DFT results

- orthorhombic TiW$_{2}$ (Cmmm), neutral W antisite on the Ti site, 36-atom host supercell, W-rich regime: PBE formation energy -0.3 eV
- trigonal ZrTiVN$_{3}$ (P3m1), neutral N vacancy defect (next to 3 V and 3 Zr), supercell size: 24 atoms: PBE avg. 1NN radial relaxation around the defect (+ outward, − inward) 0.058 Å, largest atomic shift in the host crystal 0.108 Å
- tetragonal TiAg (P4/nmm), (100) face, film 7.1 angstroms in thickness: PBE mean density of states in a window of roughly ±0.2 eV centred on E$_{F}$ 0.885 states/eV per atom
- CdTe (I-4m2), neutral Cd vacancy, under +0.75% of biaxial strain in the (001) plane, 32-atom cell, Te-rich: PBEsol formation energy 1.6 eV
- rhombohedral InGaPSb (R3m), (11$\bar{2}$0) face, film 6.3 angstroms in thickness: PBE+D3(BJ) E$_{vac}$ − E$_{CBM}$ 4.7 eV
- ilmenite-type magnesium metastannate (R$\bar{3}$), (0001) face, film 4.8 angstroms in thickness: BLYP+D3(BJ) computed bandgap energy 3.0 eV; vs measured: MgSnO3 (phase not stated): optical gap = 3.38 eV (film, direct allowed, spray-deposited from 1:1 Mg:Sn solution, annealed at 500 C, Tauc plot)
- rhombohedral MgZnO$_{2}$ (R3m): PBE computed bandgap energy 1.4 eV; vs measured: Mg0.5Zn0.5O (alloy): band gap = 4.5 eV (film)
- rhombohedral indium monoselenide (R3m), 2D slab, 1 ML: r2SCAN+rVV10 E$_{vac}$ − E$_{CBM}$ 4.2 eV; vs measured: InSe (layered, R3m): electron affinity = 4.45 eV (few layers)
- Ni2P (P-62m), (10-10) surface, 15.1 Å film: PBEsol electron work function 5.0 eV
- orthorhombic WMoTe$_{4}$ (Pmmn), 2D slab, layer count 2: LDA E$_{vac}$ − E$_{CBM}$ 4.0 eV
- NaGe3P3 (Pmc21), neutral Ge vacancy (next to 1 Ge and 3 P), 28-atom cell: HSE06@PBE (remark: doubtful: the cell, or its vacuum, may be too small for this result) computed largest spacing between adjacent energy levels near the Fermi level 1.450 eV, computed highest occupied to lowest unoccupied eigenvalue gap 1.450 eV; vs measured: undoped NaGe3P3 (Pmc21): optical gap = 2.06 eV (at an unstated temperature, by diffuse reflectance)
- tetragonal ScIn$_{3}$Te$_{4}$ (I$\bar{4}$2m), (100) face, film 4.1 angstroms in thickness: LDA IP 5.2 eV
- rock salt ytterbium monotelluride, (001) face, film 6.2 angstroms in thickness: r2SCAN+D4 (remark: doubtful: it includes the strain energy of another functional's geometry) specific surface energy 0.5 J/m^2
- beta-cristobalite silicon dioxide (I$\bar{4}$2d), (110) face, film 12.5 angstroms in thickness: PBE0@PBE E$_{vac}$ − E$_{CBM}$ 3.6 eV; vs measured: SiO2 (amorphous): electron affinity = 0.9 eV (300 K, approximate)
- delta-Al$_{3}$Ni$_{2}$ (P$\bar{3}$m1), (0001) face, film 9.8 angstroms in thickness: PW91 electron work function 3.9 eV
- orthorhombic VSn$_{3}$O$_{8}$ (Immm): r2SCAN magnetic moment per atom 0.1 μB per atom
- orthorhombic InAlN$_{2}$ (Pmn2$_{1}$), neutral In vacancy defect, 32-atom host supercell, chemical potentials taken from the elemental phases: RPBE (remark: doubtful: it includes the strain energy of another functional's geometry) formation energy 5.0 eV
- rhombohedral Cd$_{5}$S$_{2}$SeTe$_{2}$ (R3m), (11$\bar{2}$0) face, film 4.3 angstroms in thickness: vdW-DF-C09 (remark: doubtful: it includes the strain energy of another functional's geometry) specific surface energy 0.4 J/m^2
- V2Cl3Br3, S substituting for Cl in a sheet, 16.7% S: SCAN (remark: doubtful: the cells may differ in a second way, such as a distortion that only some of them made, so their differences needn't come from the stated change) E$_{vac}$ − E$_{CBM}$ 6.2 eV
- cubic ZnPb (Pm$\bar{3}$m), (110) face, film 10.4 angstroms in thickness: r2SCAN mean density of states in a window of roughly ±0.2 eV centred on E$_{F}$ 0.422 states/eV per atom
- trigonal MnNbP$_{2}$ (P$\bar{3}$m1): optB86b-vdW magnetic moment per atom 0.5 μB per atom
- wurtzite indium(III) phosphide, (10$\bar{1}$0) face, film 14.6 angstroms in thickness: PBEsol+D3(BJ) IP 5.2 eV; vs measured: InP (phase not stated): ionisation energy = 5.69 eV (photothreshold)
- orthorhombic Ga$_{3}$AsN$_{2}$ (Cmc2$_{1}$), (110) face, film 10.3 angstroms in thickness: PBEsol IP 5.4 eV
- Ga3P2Sb (Imm2), (010) surface, 12.2 Å film: HSE06 IP 4.9 eV